Crystal, Space group, Case, measured, Functional, E_vac − E_VBM [eV]
AgGePS (010) surface, "Pca21, orthorhombic", -, -, r2SCAN, 5.50
Zn2WO4, C2/c, (010) surface, -, r²SCAN+U, 6.06
cuprite (red copper oxide), -, (111) surface plane, "ionisation energy 5.78 eV ((111) face, 90 K, 6 eV laser photoemission)", r2SCAN, 4.96
Ca2O12Rb2S3 (100) surface, "P213, cubic", -, -, r2SCAN, 6.18
trimanganese bis(orthophosphate), "P21/c, monoclinic", (100) surface plane, -, r²SCAN+rVV10, 6.07
In4S4Sn (111) surface, "Pa-3, cubic", -, -, r2SCAN, 5.76
F5Sr2 (010) surface, "Ibam, orthorhombic", -, -, r²SCAN+rVV10, 8.30
Ba2MnGe2O7, P-421m, (101) surface, -, r2SCAN, 3.78